Calculated properties

Q: What does r2SCAN+D4 give for thiourea phase V (CH4N2S) (pressurized to 3 GPa)?
A: The cell volume per atom is 9.0 Å^3/atom.
In experiments on CH4N2S (Pnma) at ambient pressure, the volume is 11.27 Å³/atom (diffraction).

Q: What does MACE-MPA-0 (machine-learned potential) give for Co4Pt3 (No. 139)?
A: The lowest optical-branch frequency at the BZ center (negative for an imaginary mode) is 61.62 1/cm.

Task: estimate the PET-MAD-S 1.6+D3(BJ) (machine-learned potential) result for RbKNaSb (No. 164) (remark: without LO-TO splitting).
Answer: highest optical phonon frequency at Γ 152 1/cm

Task: estimate the GGA-PBEsol result for Sc2BC2 (No. 139) ((001) plane strained biaxially by -0.75%).
Answer: electronic DOS in a window of about ±0.2 eV centered on the Fermi energy 0.359 states/eV per atom, strain energy Es 1.637 meV atom⁻¹ and mean biaxial stress (tension positive) -2.938 GPa

Q: What does GGA-PBEsol give for Cd2SnZn2Te5 (No. 1) (ordered Cm structure with 37% unlike-atom pairs) (remark: doubtful: the cells may differ in a second way, such as a distortion that only some of them made, so their differences needn't come from the stated change)?
A: The ΔE vs. Imm2 order is -11.66 meV atom⁻¹.

Task: estimate the HISS result for CS2 (Pbcn) (at 6 GPa).
Answer: electron effective mass 0.73 m₀

Q: What does r2SCAN meta-GGA give for CrB-type VB (ε_[100] = -0.75%, uniaxial)?
A: The cell volume per atom is 8.9 Å^3/atom.
Measurements on unstrained VB (Cmcm) find a volume of 9.43 Å³/atom (diffraction).

Task: estimate the PBE+U result for Eu3GaP3 (Cmce).
Answer: net magnetization 3.00 μB/atom

Task: estimate the HSE06 hybrid DFT result for VGeO4 (Pmmm).
Answer: net magnetization 0.17 μB/atom

Task: estimate the HSE06+D3 result for C6H8B2O4 (No. 2) ((010) plane strained biaxially by +2.4%).
Answer: distance from boron to the furthest atom in its first coordination sphere 1.561 Å and strain component in the direction normal to (010) -2.584 %

Q: What does MACE-MPA-0 (machine-learned potential) give for Cs5AuAs2 (No. 166) (remark: without LO-TO splitting)?
A: The highest optical phonon frequency at Γ is 184 1/cm.

Task: estimate the optPBE-vdW result for K3AsP2 (C2/c) (-0.8% uniaxial strain along [100]).
Answer: calculated direct band gap 0.550 eV

Q: What does GGA-PBEsol give for Tl2MnSiTe4 (No. 121)?
A: The directionally averaged hole effective mass (harmonic mean) is 0.525 m₀, the G_VRH is 13.07 GPa, the polycrystalline Young's modulus (Hill) is 33.86 GPa, the frequency of the highest optical mode at Γ in the computed cell is 333.1 1/cm, the largest local magnetic moment (spin contribution) is 4.204 μB and the isotropic Poisson ratio (VRH) is 0.295.

Task: estimate the HSEsol result for Pb4H6Cl10Si4 (No. 2) (pressurized to 1.5 GPa).
Answer: calculated direct band gap 2.936 eV

Q: What does WC give for Rb3ScF6 (Fm-3m)?
A: The formation enthalpy is -3.44 eV atom⁻¹.

Task: estimate the HSE12s result for Co2B (No. 140) (remark: doubtful: the cell isn't fully relaxed).
Answer: electronic DOS in a window of about ±0.2 eV centered on the Fermi energy 0.225 states/eV per atom, spin polarisation in the vicinity of the Fermi level -18.59 % and largest local magnetic moment (spin contribution) 2.001 μB
As measured, it has an ordered moment of 0.81 μB (single crystal, for Co, magnetometry).